{"formula": "Ba3P3O10Cl", "sg": "Pca21, orthorhombic", "xc": "r²SCANh", "a-axis length [Å]": 14.243, "lattice constant b [Å]": 5.600, "cell length c [Å]": 14.173, "lab value": "a = 14.277, b = 5.597, c = 14.159 Å (293 K, diffraction, on the paper's own axes)"}